DFT results

Crystal, Space group, Case, Theory, Remark, Result, experiment
bismuth titanium oxide Bi2TiO5, I4mm, -, rev-vdW-DF2, -, density 6.57 g/cm^3; decomposition energy ΔE_d (compound minus competing phases) 164 meV per atom, -
Ca-Mg-Pb compound CaMgPb, Pnma, -, r²SCAN, -, atomic volume 27.7 A^3/atom, -
NbSCl3, C2/c, -, HSE, -, calculated band gap E_g 1.99 eV, -
sodium iron sulfide NaFeS2, I222, -, r²SCAN, -, atomic volume 26.2 A^3/atom, volume = 22.84 Å³/atom (diffraction)
delafossite CuYO2, R-3m, -, DD-r²SCANH with spin-orbit coupling, -, calculated band gap E_g 4.54 eV, CuYO2 (phase not stated): optical gap = 3.5 eV
thallium cobalt oxide Tl2CoO3, P2_1, -, r²SCAN+U, -, density 8.61 g/cm^3; decomposition energy ΔE_d (compound minus competing phases) 120 meV per atom, -
K2LiAlF6, P63mc, -, GGA-PBE, -, atomic volume 13.2 A^3/atom, K2LiAlF6 (Fm-3m): volume = 12.06 Å³/atom (diffraction)
ordered Hf0.5Zr0.5I2, Pmn2_1, -, r²SCAN+rVV10, -, atomic volume 31.8 A^3/atom, -
Mg-Co-Sn compound MgCo2Sn, I4/mmm, -, r²SCAN, -, atomic volume 14.3 A^3/atom, -
Zr2Cl, R-3m, -, r²SCAN+rVV10, -, E_form -1.01 eV per atom, -
potassium copper manganese fluoride K2CuMnF6, I4/mmm, -, HSE, -, calculated band gap E_g 1.30 eV, -
lead iron oxide PbFeO3, Pnma, -, r²SCAN+U, -, E_form -1.34 eV per atom, -
niobium vanadium oxide NbVO4, P2_12_12_1, -, r²SCAN+rVV10, -, density 5.07 g/cm^3; decomposition energy ΔE_d (compound minus competing phases) 40 meV per atom; cohesive energy per atom 6.67 eV per atom, -
ZrGeSb, P4/nmm, -, r²SCAN, -, atomic volume 21.2 A^3/atom, -
copper chloride Cu3Cl4, P-43m, -, r²SCAN, -, atomic volume 20.9 A^3/atom, -
Na2B4O6(C2O4), Pm, -, r²SCAN, -, atomic volume 15.2 A^3/atom, -
Ti-Re-Fe-Al compound TiReFeAl, F-43m, -, r²SCAN, -, total magnetic moment per atom 0.00 μ_B/atom, -
Cs9Ni8O17, P1, -, r²SCAN+U, the magnetic order is undecided, total magnetic moment per atom 0.21 μ_B/atom, -
U-Pd-Ga compound U4PdGa12, Im-3m, -, r²SCAN, -, calculated band gap E_g 0.00 eV, -
potassium zinc beryllium fluoride KZnBe3F9, P-6c2, -, r²SCAN0, -, calculated minimum direct band gap 10.06 eV; density 2.83 g/cm^3; decomposition energy ΔE_d (compound minus competing phases) -15 meV per atom, -
LuMnO3, Pnma, -, r²SCAN+U+rVV10, -, density 8.47 g/cm^3; decomposition energy ΔE_d (compound minus competing phases) 21 meV per atom, -
cesium aluminum iodide CsAlI4, I4_1/a, -, r²SCAN+rVV10, -, total magnetic moment per atom 0.00 μ_B/atom, -
manganese cobalt hydride MnCo2H3, Pmmm, -, r²SCAN, -, E_form -0.01 eV per atom, -
CaPdBi, Pnma, -, r²SCAN, -, total magnetic moment per atom 0.00 μ_B/atom, -
Fe3VO6, P1, -, r²SCAN+U, -, atomic volume 11.0 A^3/atom, -
Ta-Mn-Fe compound Ta4MnFe3, P4/mmm, -, r²SCAN, -, total magnetic moment per atom 0.37 μ_B/atom, -
Li-Mg-Os compound LiMg2Os3, R-3m, -, r²SCAN, -, E_form 0.13 eV per atom, -
indium tungsten oxide In2WO4, P-3m1, -, r²SCAN, -, atomic volume 19.3 A^3/atom, -
NiCoTe2O6, P3, -, r²SCAN+U, -, E_form -1.19 eV per atom, -
MnSrSiTe4, I-4, -, GGA-PBEsol, -, atomic volume 31.8 A^3/atom, -
PdSBr, C2/m, -, optB86b-vdW, -, density 5.30 g/cm^3; decomposition energy ΔE_d (compound minus competing phases) 16 meV per atom, -
lithium copper oxide LiCu3O4, Pm-3n, compare: mixture, GGA-PBEsol, -, volume V from the PBE functional revised for solids (PBEsol) 9.45 A^3/atom; PBEsol formation energy -0.879 eV per atom; maximum local magnetic moment (PBEsol) 0.00 Bohr magnetons, -